At the HSE06 hybrid DFT level, Rh5Al(010) (space group Cmmm, No. 65) (film 11.4 angstroms in thickness) shows a work function of 4.72 eV. At the DFT-LDA level, the (100) surface of SnGe7C2 (space group I-4m2) (5.6 Å film) (remark: doubtful: the cells may differ in a second way, such as a distortion that only some of them made, so their differences needn't come from the stated change) shows a density of states within about 0.2 eV of the Fermi level of 0.361 states/eV per atom. At the PBEsol+DMFT level, MnFe2CoPt2 (space group P4mm) shows a largest lasting moment of a d shell in the paramagnet of 2.430 μB and a largest instantaneous moment of a d shell of 2.731 μB. According to r2SCAN meta-GGA, the point defect C_i^{×} in K3HfTa2O9 (space group P-3m1, No. 164) (supercell size: 45 atoms) (remark: doubtful: the average over energy may be far from the value at the Fermi level itself, and can even change the other way) has a density of states within about 0.4 eV of the Fermi level of 0.061 states/eV per atom. At the rVV10 level, an ultrathin sheet of ScInTe3 (space group Cmc2_1, No. 36) (1-layer-thick film) shows an electron affinity of 4.85 eV. At the GGA-PBEsol level, a neutral Au vacancy (next to 5 Au and 5 Mn) in Mn2Au3Al (space group P4mm) (24-atom cell, from the pure elements) shows a formation energy of 1.35 eV. At the rigid-ion Morse (force field) level, Ba2Zr3O8(110) (space group C2/m, No. 12) (film 11.5 angstroms in thickness) shows a surface energy of 1.26 J/m2. At the PET-OMat-S (machine-learned potential) level, Cd4ZnSe5 (space group I-4) shows a bulk modulus of 46 GPa. According to r2SCAN meta-GGA, the point defect V_Si^{×} (next to 2 C) in GeSiC (space group Cm, No. 8) (supercell size: 36 atoms) has a largest shift of a host atom of 0.387 Å. At the GGA-PBEsol level, Hf2MoZn2 (space group Cmmm) (remark: without LO-TO splitting) shows a highest zone-center phonon frequency of 260 cm-1. According to WC, the point defect V_Y^{×} in YRhPtSi2 (space group P4/nmm, No. 129) (40-site supercell, all Δμ = 0 relative to the elemental phases) (remark: doubtful: it includes the strain energy of another functional's geometry) has a formation energy of 4.69 eV. According to r2SCAN+SOC, Hf2TaMoSi2(100) (space group Pmn2_1, No. 31) (film 3.5 angstroms in thickness) has a density of states within about 0.2 eV of the Fermi level of 0.873 states/eV per atom. At the HSEsol level, CaRuCoSi2 (space group I-4m2) shows a calculated band gap of 0.00 eV. According to GGA-PBEsol, Mg3ZnC4N8 (space group R-3m, No. 166) (remark: doubtful) has a hole mass (harmonic mean over directions) of 0.901 m_e. According to GGA-PBEsol, the point defect Hg_Cd in Cd2MnSbO6 (space group C2/m, No. 12) (substituted fraction x = 1/8) (remark: not the ground state) has a net spin moment of the cell of 16 μB and a largest spin moment on one atom of 3.300 μB. According to GGA-PBEsol, the point defect Sn_In in CsPbInCl6 (space group P312, No. 149) (dopant: Sn, 16.7%) has a net spin moment of the cell of 1 μB and a largest spin moment on one atom of 0.283 μB. At the GGA-PBEsol level, Ta3Mo2(110) (space group I4/mmm, No. 139) (film 4.5 angstroms in thickness) (remark: doubtful) shows a density of states within about 0.2 eV of the Fermi level of 1.194 states/eV per atom. According to r2SCAN meta-GGA, the point defect Ca_Mg in BaMg2Sb2 (space group I4/mmm, No. 139) (substituted fraction x = 1/18) has a lattice constant a of 4.599 Å, a lattice constant c of 14.83 Å, a mean distance from the doped site to its 8 nearest neighbours of 3.153 Å and a change in volume per atom of 1.192 %. According to vdW-DF-cx, Al3N2As (space group I-4m2) (under -0.75% of biaxial strain in the (001) plane (on the ordered crystal's own axes)) has a density of states within about 0.4 eV of the Fermi level of 0.138 states/eV per atom. According to r2SCAN meta-GGA, the point defect Cu_Al (11-fold site) in Ni6ZnAl8 (space group R-3, No. 148) (substituted fraction x = 1/16) has a density of states within about 0.4 eV of the Fermi level of 0.364 states/eV per atom. At the DFT-LDA level, Zn substituting for Pt in Pt2Si (space group I4/mmm) (3.12% Zn) shows a density of states within about 0.4 eV of the Fermi level of 0.309 states/eV per atom. At the GGA-PBEsol level, Pd2NiAu(11-20) (space group R-3m, No. 166) (film 4.1 angstroms in thickness) shows a surface energy of 1.82 J/m2. At the HSE06 hybrid DFT level, LaIr2Ge2(100) (space group P4/nmm, No. 129) (film 6.4 angstroms in thickness) shows a calculated band gap of 0.00 eV. Experimentally, bulk LaIr2Ge2 (P4/nmm) has a band gap of 0 eV (a metal, no gap). According to SevenNet-l3i5 (machine-learned potential), Ca2PbO4 (space group Fmmm, No. 69) has a volume of 15.6 Å³/atom. Experimentally, Ca2PbO4 (Pbam) has a volume of 13.73 Å³/atom (diffraction).